orthorhombic Ge<sub>2</sub>Ni<sub>3</sub> [Cmcm] | r2SCAN meta-GGA | E<sub>form</sub>: -0.25 eV atom⁻¹
trigonal Mg<sub>4</sub>N<sub>3</sub>O<sub>3</sub>Ti<sub>2</sub> [P-3m1] | r2SCAN meta-GGA | bulk modulus B<sub>0</sub>: 201 GPa
orthorhombic AlGaOs [Fdd2] | r2SCAN meta-GGA | V/N: 13.9 Å^3/atom
monoclinic Ba<sub>2</sub>MoO<sub>6</sub>Sm [C2/m] | r²SCAN+U | mass per unit volume: 6.66 g/cm^3 | formation energy ΔE<sub>cp</sub> relative to the most competing phases: -10 meV atom⁻¹
rhombohedral Ag<sub>2</sub>NbO<sub>6</sub>Ta [R3] | r2SCAN meta-GGA | wavenumber of the strongest IR band: 170 1/cm | I<sub>IR</sub> of the most intense line: 6018 km/mol per formula unit | volume-normalized sum of all IR mode intensities: 157.40 km/mol per Å³ | strongest IR peak intensity normalized to the sum of all IR intensities: 31 % | highest zone-centre vibrational wavenumber excluding the longitudinal-optical (LO) shift: 908 1/cm
tetragonal Ag<sub>2</sub>CdGeS<sub>4</sub> [P-42m] | HSE06 hybrid DFT | calculated smallest valence-to-conduction band separation at the same k-point: 1.73 eV [experimental value: Ag2CdGeS4 (Pna21): band gap = 2.32 eV (UV/vis/NIR diffuse reflectance)]
orthorhombic AlCuO<sub>2</sub> [Pna2<sub>1</sub>] | r2SCAN meta-GGA | E<sub>form</sub>: -2.09 eV atom⁻¹
gamma-O<sub>2</sub>Te | HSE06 hybrid DFT | V/N: 16.5 Å^3/atom [experimental value: volume = 15.23 Å³/atom (diffraction)]
rhombohedral PtSeSn [R3], gap: HSE06, wavelength: 589, thickness: 500 | r²SCAN+rVV10 with independent particles and HSE06's gap | spread in the absorption edge across light polarizations: 0.00 eV | α at λ = 589 nm: 30.89 per μm | theoretical maximum solar cell efficiency for a film 500 nm thick: 21.8 % | ion-clamped dielectric constant within the independent-particle approximation (IPA): 18.91
orthorhombic AsInS [Pnma] | r²SCAN+rVV10 | mass per unit volume: 5.04 g/cm^3 | formation energy ΔE<sub>cp</sub> relative to the most competing phases: 19 meV atom⁻¹ | atomisation energy per atom: 3.42 eV atom⁻¹
monoclinic CsGeH<sub>3</sub> [P2<sub>1</sub>/m] | r²SCAN+rVV10 | bulk modulus B<sub>0</sub>: 12 GPa
orthorhombic OV [Cmcm] | r²SCAN+U | maximum atomic magnetic moment μ<sub>max</sub>: 2.15 μB | magnetisation μ<sub>0M</sub>: 0.00 T | energy of the lowest non-ferromagnetic order relative to the ferromagnetic state: -423 meV per magnetic atom
orthorhombic N<sub>4</sub>Nb<sub>2</sub>OZr [Cmc2<sub>1</sub>] | SCAN | mass per unit volume: 5.47 g/cm^3
tetragonal BH<sub>4</sub>Pd<sub>5</sub> [I4] | r2SCAN meta-GGA | V/N: 9.3 Å^3/atom
monoclinic F<sub>8</sub>In<sub>2</sub>Zn<sub>3</sub> [C2/m] | HSE06 hybrid DFT | calculated E<sub>gap</sub>: 3.45 eV
cubic AuHRb<sub>2</sub> [Fm-3m] | r2SCAN meta-GGA | net spin moment: 0.00 Bohr magnetons per atom